With GGA-PBEsol, we obtain for SnPb3SSe2Te (No. 42) an atomic volume of 28.5 Å^3/atom.
With GGA-PBEsol, we obtain for LaHg (No. 221) (constrained to the LaZn lattice) a D(E) averaged from about 0.2 eV below to about 0.2 eV above E_F of 1.159 states/eV per atom and a Fermi velocity averaged over the Fermi surface of 4.445 10⁵ m/s.
Calculations on CrB-type ThRh with AM05 yield an atomic volume of 22.3 Å^3/atom.
Calculations on Pt2GaSb (Pmn21) (+1.2% biaxial strain in the (001) plane) with TPSS yield a D(E) averaged from about 0.2 eV below to about 0.2 eV above E_F of 0.257 states/eV per atom.
With GGA-PBE, we obtain for a two-dimensional (2D) nanosheet of SbVN2Cl2 (biaxial strain ε_∥ = +1.6%) a D(E) averaged from about 0.2 eV below to about 0.2 eV above E_F of 0.346 states/eV per atom.
With WC, we obtain for a sheet of ReSTe (on the lattice of NbSTe) (remark: doubtful) a net magnetic moment μ of 0.00 Bohr magnetons per atom.
Calculations on PtAgCuAl (No. 47) (+1% strain along the [010] axis, no transverse cell relaxation) with MACE-MPA-0 (machine-learned potential) yield an elastic strain energy of 0.996 meV atom⁻¹ and an axial stress under uniaxial loading (tensile positive) of 2.161 GPa.
With GGA-PBE, we obtain for PbSi2C3 (No. 44) (+0.8% axial strain in the [010] direction) an elastic strain energy of 0.806 meV atom⁻¹ and an axial stress under uniaxial loading (tensile positive) of 2.641 GPa.
With PET-OMat-S (machine-learned potential), we obtain for KTlTeCl6 (No. 131) an atomic volume of 31.1 Å^3/atom.
Calculations on cubic ReO3 (Pm-3m) with GGA-PBE (remark: doubtful) yield an atomic volume of 13.7 Å^3/atom. In experiments on it, the volume is 13.02 Å³/atom (diffraction).
With GGA-PBEsol, we obtain for Cs2Sn2Cl3Br3 (No. 115) a formation energy per atom of -1.42 eV atom⁻¹.
Calculations on PtNi5 (No. 65) (+2% axial strain in the [001] direction) with GGA-PBE yield an atomic volume of 11.8 Å^3/atom.
With DFT-LDA, we obtain for InAl2AsSb2 (I-4m2) a harmonic average of the effective mass of holes over crystal directions of 0.100 m_e.
With GGA-PBEsol, we obtain for Ag4Cu3Al3 (No. 38) (P = 10 GPa) a D(E) averaged from about 0.2 eV below to about 0.2 eV above E_F of 0.249 states/eV per atom.
With DFT-LDA, we obtain for TaSiC2 (No. 6) (+2% biaxial strain parallel to (001)) an atomic volume of 12.1 Å^3/atom.
With GGA-PBE, we obtain for Co2NiSi6 (P-3m1) (-2.4% uniaxial strain along [0001]) an average transverse strain of 0.641 %.